At the DFT-PBEsol level, CNNbTi (P3m1) shows a V/N of 10.5 Å³ per atom. When Mg0.5Zn0.5O (alloy) is measured, the band gap is 4.5 eV (film). At the HSE06@PBE level, the magnesium zinc oxide MgZnO<sub>2</sub> (P-4m2) (-2.4% equibiaxial strain in (110)) shows a calculated E<sub>g</sub> of 3.59 eV. According to DFT-PBE, the cobalt silicide CoSi (Pnma) has a net magnetization of 0.13 μB/atom. At the DFT-PBEsol level, CePdSn (F-43m) shows a formation energy of -0.77 eV/atom. According to MEAM (force field), rock-salt TiN (Fm-3m) (+1% uniaxial strain along [001], other dimensions held) has an energy difference ΔE with respect to the unstrained lattice of 1.774 meV atom⁻¹ and a uniaxial stress (tension positive) of 5.812 GPa. According to PBE+D3, romarchite (OSn) (remark: without LO-TO splitting) has a top zone-centre optical mode of 445 cm-1. At the DFT-PBE level, TiVZn<sub>6</sub> intermetallic (P4/mmm) shows a lattice parameter a of 3.875 Å, a c-axis lattice parameter of 7.735 Å, a mass density of 7.021 g/cc, an average nearest-neighbor distance of 2.714 Å, a shortest V nearest-neighbour distance of 2.706 Å and a longest V–X distance (X = first-shell neighbor) of 2.740 Å. As measured, BrCu (F-43m) has a band gap of 3.07 eV (1.6 K). According to DFT-r2SCAN, BrCu-IV (P4/nmm) has a calculated direct band gap of 1.383 eV. At the DFT-r2SCAN level, BaCd2P2 (P-3m1) (+1% biaxial strain in the (11-20) plane) (remark: doubtful) shows an electron effective mass m* of 0.15 m0. At the MACE-MPA-0 (machine-learned potential) level, the calcium cadmium zinc selenide CaCdZnSe<sub>3</sub> (P3m1) shows a V/N of 30.0 Å³ per atom. At the DFT-PBEsol level, the tantalum indium selenide TaInSe<sub>2</sub> (P-6m2) shows a formation energy of -0.66 eV/atom. According to DFT-PBEsol, the scandium niobium silicide ScNbSi<sub>2</sub> (Pmc2<sub>1</sub>) (remark: doubtful: it includes the strain energy of another functional's geometry) has a formation energy of -0.80 eV/atom. In experiments on Sr2PdO3 (Immm), the volume is 15.10 Å³/atom (diffraction). According to DFT-PBEsol, the strontium palladium oxide Sr<sub>2</sub>PdO<sub>3</sub> (Immm) has a V/N of 14.8 Å³ per atom. In the lab, unstrained Al (Fm-3m) shows a density of 2.7 g/cm³ (cast). According to DFT-PBEsol, dhcp Al (+2% equibiaxial strain in (0001)) has a lattice parameter a of 2.893 Å, a c-axis lattice parameter of 9.188 Å, a mass density of 2.690 g/cc, an average nearest-neighbor distance of 2.840 Å, a shortest Al nearest-neighbour distance of 2.840 Å and a longest Al–X distance (X = first-shell neighbor) of 2.893 Å. According to SevenNet-l3i5 (machine-learned potential), GeNi<sub>4</sub>Si<sub>3</sub> (R3) has an isotropic shear modulus μ (Hill approximation) of 29.26 GPa, a VRH-averaged elastic modulus E of 82.84 GPa, a C11 of 219.7 GPa, a C12 of 139.6 GPa, a C13 of 145.8 GPa and a C33 of 178.7 GPa. According to PET-OMAD-S (machine-learned potential), Pb<sub>2</sub>SSe (Pmm2) has a V/N of 27.1 Å³ per atom.